Simulation summary

* C₇H₉FN₂O₂ (P1̄, #2): HSE06 theoretical direct band gap 4.42 eV, theoretical E_gap with SO coupling 4.28 eV
* InSn(BF₄)F₂ (C2, #5): HSE06 theoretical direct band gap 4.34 eV, theoretical E_gap with SO coupling 3.70 eV, theoretical direct band gap with SOC 4.30 eV
* Tl₂CoBr₄ (P2₁/m, #11): HSE06 theoretical direct band gap 3.71 eV, theoretical E_gap with SO coupling 3.54 eV
* Na₂CuAuTe₂ (P6̄m2, #187): HSE06 theoretical direct band gap 0.16 eV, theoretical E_gap with SO coupling 0.00 eV
* Na₂ZrBr₆ (R3̄, #148): HSE06 theoretical direct band gap 3.89 eV, theoretical E_gap with SO coupling 3.72 eV, theoretical direct band gap with SOC 3.76 eV
* K6Cu2O5 (C2/m): r2SCAN+U theoretical direct band gap 1.36 eV
* Na₂UB₂O₇ (C2/c, #15): HSE06 theoretical direct band gap 4.06 eV, theoretical E_gap with SO coupling 3.88 eV, theoretical direct band gap with SOC 3.88 eV
* r-BS: HSE06 theoretical direct band gap 4.27 eV, theoretical E_gap with SO coupling 2.95 eV [experiment: optical gap 3.1 eV (rhombohedral (r-BS), powder, absorption onset at 400 nm, p-type, UV-vis absorption)]
* Eu(H2SO4)2(HSO4)2 (P-1): HSE06 theoretical direct band gap 3.75 eV
* BaCaMnF7 (P21/c): r2SCAN+U theoretical direct band gap 2.09 eV
* ordered CaSe₀.₅S₀.₅ (P4/mmm, #123): HSE06 theoretical direct band gap 3.18 eV, theoretical E_gap with SO coupling 3.09 eV
* NiMn₃O₈ (R3̄m, #166): r2SCAN+U theoretical direct band gap 1.78 eV
* Cs₃Er₂NpS₆ (C2/m, #12): r2SCAN+rVV10 (remark: 4f levels left out) theoretical direct band gap 0.95 eV
* CsUBr5 (C2/c): HSE06 theoretical direct band gap 3.22 eV
* RbNa3Ca4Cl12 (Im-3): HSE06 theoretical direct band gap 6.80 eV, theoretical E_gap with SO coupling 6.76 eV
* Sr₂InSbO₆ (P2₁/c, #14): GW (G0W0 from r2SCAN) theoretical direct band gap 4.18 eV, quasiparticle weight at the valence band maximum 0.77, quasiparticle weight at the conduction band minimum 0.83, theoretical E_gap with SO coupling 4.14 eV, theoretical direct band gap with SOC 4.19 eV [experiment: optical gap 4.0 eV (roughly, leaving aside a weak absorption at lower energies, at room temperature, by diffuse reflectance, on a powder), band gap 4.2 eV (powder, diffuse reflectance)]
* Tl₃AsS₃ (R3m, #160): HSE06 theoretical direct band gap 1.50 eV, theoretical E_gap with SO coupling 1.44 eV, theoretical direct band gap with SOC 1.44 eV
* RbNaIn2Br8 (I-4m2): HSE06 theoretical direct band gap 4.07 eV, theoretical E_gap with SO coupling 3.94 eV, theoretical direct band gap with SOC 3.94 eV
* CsAgMnTe₂ (Cmme, #67): HSE06 theoretical direct band gap 2.77 eV, theoretical E_gap with SO coupling 2.56 eV
* FrAu3Se2 (P-3m1): HSE06 theoretical direct band gap 2.77 eV, theoretical E_gap with SO coupling 2.41 eV, theoretical direct band gap with SOC 2.47 eV
* Na₂NdBiS₄ (P2/m, #10): r2SCAN (remark: 4f levels left out) theoretical direct band gap 2.52 eV
* Rb₂Sn₃Br₈ (C2/m, #12): HSE06 theoretical direct band gap 3.38 eV, theoretical E_gap with SO coupling 3.21 eV, theoretical direct band gap with SOC 3.32 eV
* Na₃AcBi₂S₆ (C2/m, #12): HSE06 theoretical direct band gap 3.18 eV, theoretical E_gap with SO coupling 2.31 eV, theoretical direct band gap with SOC 2.44 eV
* ordered InTe₀.₇₅Se₀.₂₅ (Pmn2₁, #31): r2SCAN+rVV10 theoretical direct band gap 0.44 eV, theoretical E_gap with SO coupling 0.15 eV
* K3SrNi2F9 (P-3m1): HSE06 theoretical direct band gap 6.55 eV
* Sr₅SnTe₆ (C2/m, #12): HSE06 theoretical direct band gap 2.74 eV, theoretical E_gap with SO coupling 2.38 eV, theoretical direct band gap with SOC 2.67 eV
* KLaTiS4 (P21/m): r2SCAN+rVV10 theoretical direct band gap 2.44 eV
* NpH₂Br (R3̄m, #166): r2SCAN+rVV10 theoretical direct band gap 1.44 eV, theoretical E_gap with SO coupling 1.16 eV
* Sr₃Lu₄O₉ (R32, #155): HSE06 theoretical direct band gap 4.71 eV, theoretical E_gap with SO coupling 4.67 eV, theoretical direct band gap with SOC 4.67 eV
* TlTaO₃ (P3̄1c, #163): HSE06 theoretical direct band gap 4.06 eV, theoretical E_gap with SO coupling 2.74 eV, theoretical direct band gap with SOC 3.57 eV
* CsFeAsF₆ (C2, #5): r2SCAN+U theoretical direct band gap 3.55 eV
* Sr3ScAs3 (Cmce): HSE06 theoretical direct band gap 1.93 eV, theoretical E_gap with SO coupling 1.91 eV